[r2SCAN shifted to the HSE06 gap] SrRhPuO6 in P-31c: computed excess of the optical onset over the energy gap = 0.10 eV, photon energy at which the direct absorption coefficient reaches 10 μm⁻¹ = 1.93 eV, α_direct at λ = 589 nm = 17 per μm, ideal solar cell efficiency η (thickness L = 0.5 μm, direct absorption) = 23.2 %
[r2SCAN+rVV10] anti-Th3P4-type Yb4As3: cell volume per atom = 23.5 Å³/atom [measured: Yb4As3 (R3c): volume = 24.48 Å³/atom (diffraction)]
[r2SCAN] lithium tetracyanoborate in P-43m: heat of formation = -0.03 eV/atom
[r2SCAN] K(HF)(H2PO4) in P21/c: electric field gradient Vzz at K = 0.95 ×10²¹ V/m², asymmetry parameter η of the K EFG tensor = 0.50, absolute value of eQV_zz/h at the potassium nucleus = 1.39 MHz, highest K NQR frequency = 0.721 MHz, electric field gradient Vzz at P = -3.54 ×10²¹ V/m², asymmetry parameter η of the P EFG tensor = 0.46
[r2SCAN] Sc6Sb2P in P-62m: magnetic polarization J = 0.12 T, spin polarization at the Fermi level = 1 %
[r2SCAN] V5Mn4Rh in P4/mmm (remark: may be wrong, to judge by measurements): Curie temperature TC = 2590 K, mean-field transition temperature TMF = 3650 K, Weiss temperature θW = -6040 K, spin-wave bandwidth = 913 meV
[r2SCAN] Y6In3O in Cmc21: occupation n_2p per O atom = 4.8, O 2p-band center vs. EF (occupied states) = -5.85 eV
[r2SCAN] KMg3AlSi3O10(OH)2 in P1: occupation n_3p per K atom = 6.0, mean energy of the filled potassium 3p states measured from the valence band edge = -11.36 eV, occupation n_3p per Al atom = 0.7, mean energy of the filled aluminum 3p states measured from the valence band edge = -2.87 eV, occupation n_1s per H atom = 0.3, mean energy of the filled hydrogen 1s states measured from the valence band edge = -5.38 eV